Within GGA-PBEsol, tetragonal ordered CdS0.4Se0.4Te0.2 (I-4m2, no. 119) (-3% uniaxial strain along [001]) (remark: without LO-TO splitting) is found to have a highest zone-center phonon frequency of 269 cm⁻¹.

orthorhombic ordered Sn0.5Ge0.5O2 (Cmmm, no. 65) (+1.8% shear strain between [001] and [010]) was studied in GGA-PBE (remark: without LO-TO splitting), where its highest zone-center phonon frequency equals 727 cm⁻¹.

Within SevenNet-l3i5 (machine-learned potential), tetragonal GdFeCoGe2 (I-4m2, no. 119) (remark: without LO-TO splitting) is found to have a highest zone-center phonon frequency of 294 cm⁻¹.

Within r²SCAN, B2 MgAg (Pm-3m) (remark: without LO-TO splitting) is found to have a highest zone-center phonon frequency of 206 cm⁻¹.

Within MACE-MPA-0 (machine-learned potential), hexagonal ordered Sr0.5Ca0.5O (P-6m2, no. 187) (remark: without LO-TO splitting) is found to have a highest zone-center phonon frequency of 467 cm⁻¹.

SiGe7 (Pmm2) (+2.25% shear strain between [100] and [010]) was studied in RPBE (remark: without LO-TO splitting), where its highest zone-center phonon frequency equals 362 cm⁻¹.

Within bond-order (force field), zinc telluride (ZnTe) (+3% biaxial strain in the (001) plane) (remark: without LO-TO splitting) is found to have a highest zone-center phonon frequency of 237 cm⁻¹. In experiments on unstrained ZnTe (zinc blende, F-43m), the highest zone-centre phonon is 177 cm⁻¹ (single crystal, 300 K, off-resonance Raman).

Within GGA-PBEsol, a 2D sheet of Sb2SeTe2 (+1.5% biaxial strain in its plane) (remark: without LO-TO splitting) is found to have a highest zone-center phonon frequency of 179 cm⁻¹.

hcp elemental silver was studied in revPBE (remark: without LO-TO splitting), where its highest zone-center phonon frequency equals 168 cm⁻¹.

Within GGA-PBE, cubic double perovskite BYNO (+1.5% uniaxial strain along [111], other dimensions held) (remark: without LO-TO splitting) is found to have a highest zone-center phonon frequency of 760 cm⁻¹. Measurements on unstrained Ba2YNbO6 (Fm-3m) find a highest zone-centre phonon of 806 cm⁻¹ (powder, Raman).

Hf3MoSi4 (Pm) was studied in PET-OMat-S (machine-learned potential) (remark: without LO-TO splitting), where its highest zone-center phonon frequency equals 410 cm⁻¹.

Within MACE-MPA-0 (machine-learned potential), orthorhombic NbTa2Si6 (C222, no. 21) (remark: without LO-TO splitting) is found to have a highest zone-center phonon frequency of 394 cm⁻¹.

Within PET-OMAD-S+D3(BJ) (machine-learned potential), trigonal ordered YGa0.5Al1.5N3 (P3m1, no. 156) (remark: without LO-TO splitting) is found to have a highest zone-center phonon frequency of 716 cm⁻¹.

Within MACE-MPA-0 (machine-learned potential), monoclinic LuGaO3 (C2/m, no. 12) (remark: without LO-TO splitting) is found to have a highest zone-center phonon frequency of 683 cm⁻¹.

Within rVV10, ZrPtS4 (C2/m) (-1.6% uniaxial strain along [001]) (remark: without LO-TO splitting) is found to have a highest zone-center phonon frequency of 331 cm⁻¹.

Within GGA-PBE, trigonal TiSiC2 (P3m1, no. 156) (remark: without LO-TO splitting) is found to have a highest zone-center phonon frequency of 715 cm⁻¹.

Within MACE-MPA-0 (machine-learned potential), monoclinic AgMg2InSe4 (Cm, no. 8) (remark: without LO-TO splitting) is found to have a highest zone-center phonon frequency of 275 cm⁻¹.

rock-salt TlBr (Fm-3m) (+1.2% uniaxial strain along [001]) was studied in GGA-PBEsol (remark: without LO-TO splitting), where its highest zone-center phonon frequency equals 60 cm⁻¹. In experiments on unstrained TlBr (Pm-3m), the zone-centre TO phonon is 43 cm⁻¹ (infrared reflectivity oscillator fit).

Within PBE+D3, tetragonal B2PN (P-4m2, no. 115) (-0.8% biaxial strain in the (001) plane) (remark: without LO-TO splitting) is found to have a highest zone-center phonon frequency of 923 cm⁻¹.

hexagonal titanium aluminide (TiAl) (P-6m2, no. 187) (+1.6% biaxial strain in the (11-20) plane) was studied in GGA-PBEsol (remark: without LO-TO splitting), where its highest zone-center phonon frequency equals 325 cm⁻¹.

orthorhombic TaWRu2Co2 (Imm2, no. 44) was studied in PET-OMat-S (machine-learned potential) (remark: without LO-TO splitting), where its highest zone-center phonon frequency equals 351 cm⁻¹.

Within MACE-MPA-0 (machine-learned potential), monoclinic LiCo2AlO4 (C2/m, no. 12) (remark: without LO-TO splitting) is found to have a highest zone-center phonon frequency of 567 cm⁻¹.

CuO (P42/mmc) (+2% uniaxial strain along [110]) was studied in AM05 (remark: without LO-TO splitting), where its highest zone-center phonon frequency equals 547 cm⁻¹. Measurements on unstrained CuO (monoclinic tenorite, C2/c) find a highest zone-centre phonon of 633.5 cm⁻¹ (powder, in situ Raman).

Within GGA-PBE, tetragonal ordered KAgSe0.5Te0.5 (P4mm, no. 99) (+2% biaxial strain in the (001) plane) (remark: without LO-TO splitting) is found to have a highest zone-center phonon frequency of 123 cm⁻¹.